trigonal Al1 In1 N3 Y1 [P3m1], Si substitutional on N (next to 3 Al and 3 Y), 1 in 12 by DFT (PBE) -> unit-cell parameter a 3.415 Å, cell length c 7.945 Å, average distance from the dopant site to its 6 nearest neighbors 2.634 Å, volume change per atom 10.63 %
(11-20)-oriented trigonal Hg3 S2 Te1 surface [P3m1], 8.8 Å film by PBE+D3(BJ) -> conduction band minimum below the vacuum level 4.52 eV
(001)-oriented θ-aluminum(III) oxide surface [C2/m], 5.4 Å film by SevenNet-l3i5+D3(BJ) (machine-learned potential) -> γ_surf 1.27 J/m^2; vs lab value: Al2O3 (phase not stated): mean surface energy = 0.9 J/m²
berndtite (stannic sulfide) [P-3m1] by PBE+D3(BJ) -> unit-cell parameter a 3.671 Å, cell length c 5.797 Å, mass per unit volume 4.486 g cm⁻³, mean nearest-neighbour distance 2.585 Å, avg. interlayer spacing 5.797 Å; vs lab value: a = 3.645 Å (CdI2 type (C6)), density = 4.51 g/cm³ (hexagonal)
orthorhombic Ag6 Al1 Sn1 [Pmm2], neutral vacancy on the Sn sublattice, 32-atom cell, from the pure elements by DFT (r2SCAN) (remark: doubtful: it includes the strain energy of another functional's geometry) -> formation energy E_f 1.05 eV
(10-10)-oriented hexagonal As1 K1 Sn1 surface [P6_3mc], 10.7 Å film by rev-vdW-DF2 -> work function 3.21 eV
monoclinic Al5 As3 P1 Sb1 [Cm] by PET-OMat-S (machine-learned potential) -> longitudinal acoustic velocity (polycrystalline average) 5.754 km s⁻¹, polycrystalline transverse sound velocity 3.307 km s⁻¹, ΘD (elastic) 378.3 K
(001)-oriented alpha-PbO2-type tin(IV) oxide surface, 10.5 Å film by LAK (remark: doubtful: it includes the strain energy of another functional's geometry) -> γ_surf 1.80 J/m^2
SnPtS4, sheet by DFT (PBEsol) -> electron band mass 0.52 m₀
(11-20)-oriented rhombohedral Pb2 S1 Se1 surface [R3m], 4.2 Å film by HSE06@PBE -> calculated energy gap 2.21 eV; vs lab value: bulk PbS0.5Se0.5 (alloy, Fm-3m): band gap = 0.33 eV (300 K)
YScTa2O8 [P2] by DFT (r2SCAN) -> calculated energy gap 4.68 eV
(11-20)-oriented trigonal Al1 As3 Ga1 In1 surface [P3m1], 8.2 Å film by HSE06@PBE -> calculated minimum vertical band gap 1.881 eV
(11-20)-oriented rhombohedral Mg1 N2 Ru1 surface [R3m], 9.8 Å film by DFT (PBE) -> ionization potential 3.80 eV
orthorhombic tridymite (silicon(IV) oxide) [C222_1], (110) surface, 4.4 Å film by DFT (PBE) -> γ_surf 0.51 J/m^2; vs lab value: SiO2 (phase not stated): mean surface energy = 0.287 J/m² (surface free energy in vacuo)
(110)-oriented Heusler TiRu2Al surface [Fm-3m], 17.0 Å film by MACE-MPA-0 (machine-learned potential) -> γ_surf 2.46 J/m^2
orthorhombic As1 Ga1 In3 Sb3 [Aem2] by DFT (PBEsol) -> mean interatomic distance between antimony and its 4 nearest neighbouring atoms 2.775 Å
diaboleite (H4Pb2CuO4Cl2) by PBE+U (remark: doubtful) -> calculated largest eigenvalue gap in the neighborhood of the Fermi level 1.917 eV
(001)-oriented orthorhombic Co4 Cu1 surface [Immm], 12.2 Å film by DFT (r2SCAN) (remark: doubtful: it includes the strain energy of another functional's geometry) -> γ_surf 2.70 J/m^2
(010)-oriented orthorhombic Ba1 Ca2 F6 surface [Immm], 11.7 Å film by HSE06@PBE -> ionization potential 8.90 eV
indium mononitride (InN) by DFT (PBE) -> unit-cell parameter a 3.583 Å, cell length c 5.791 Å, mass per unit volume 6.647 g cm⁻³, mean nearest-neighbour distance 2.184 Å, mean interatomic distance between indium and its 4 nearest neighbouring atoms 2.187 Å; vs lab value: a = 3.533, c = 5.692 Å, density = 6.88 g/cm³ (hexagonal, 298 K)
Hf2 O5 S1 Sn1, two-dimensional structure by RPBE (remark: doubtful) -> conduction band minimum below the vacuum level 4.09 eV
(100)-oriented orthorhombic Co1 Ni1 Si4 surface [Pmmn], 3.8 Å film by DFT (PBEsol) -> mean nearest-neighbour distance 2.280 Å, slab thickness d between the centres of the outermost atoms 2.058 Å, shortest interatomic distance 2.268 Å
(11-20)-oriented rhombohedral C1 Si3 surface [R3m], 10.2 Å film by DFT (PBE) -> work function 4.70 eV
cotunnite (plumbous chloride) [Pnma], (100) surface, 7.5 Å film by WC (remark: doubtful: it includes the strain energy of another functional's geometry) -> γ_surf 0.59 J/m^2
orthorhombic Bi1 I2 S2 Sb1 [Pmc2_1] by PET-MAD-S 1.6+D3(BJ) (machine-learned potential) -> cell volume per atom 30.5 A^3/atom
(110)-oriented tetragonal O4 Si1 W1 surface [I4_1md], 8.7 Å film by DFT (PBEsol) -> conduction band minimum below the vacuum level 4.41 eV
orthorhombic manganese silicon nitride (MnSiN2) [Pna2_1], Sb substitutional on Si, 1 in 8 by PBE0 (remark: doubtful) -> calculated largest eigenvalue gap in the neighborhood of the Fermi level 1.720 eV; vs lab value: undoped MnSiN2 (Pna21): band gap = 3.5 eV (powder, diffuse reflectance)
Hf2Ge [I4/mcm], neutral Ge vacancy, under -2% of biaxial strain in the (001) plane, 24-atom cell by DFT (PBE) -> mean outward relaxation of the nearest neighbours around the defect -0.029 Å, greatest distance moved by any host atom 0.045 Å
SnSi5C6 [P3m1], N substituting for C (site 1 of 6), 4.17% N by DFT (PBEsol) (remark: doubtful) -> M_tot per cell 0.397 μ_B, maximum spin magnetic moment on a single atom 0.009 μ_B
Ti4CrFe2Ni [R3m] by PET-OMat-S (machine-learned potential) -> G_Hill 66.64 GPa, Young's modulus E in the Hill approximation 176.5 GPa, single-crystal elastic constant C11 249.7 GPa, single-crystal elastic constant C12 121.4 GPa, single-crystal elastic constant C13 130.6 GPa, single-crystal elastic constant C33 243.6 GPa
vacancy-ordered double perovskite caesium hafnium chloride, Se substitutional on Cl, 1 in 24 by MACE-MPA-0 (machine-learned potential) -> substitution energy E_sub 2.28 eV
(100)-oriented orthorhombic Ni1 Pt1 Si2 surface [Pmn2_1], 14.0 Å film by DFT (PBEsol) -> mean nearest-neighbour distance 2.315 Å, slab thickness d between the centres of the outermost atoms 12.21 Å, shortest interatomic distance 2.215 Å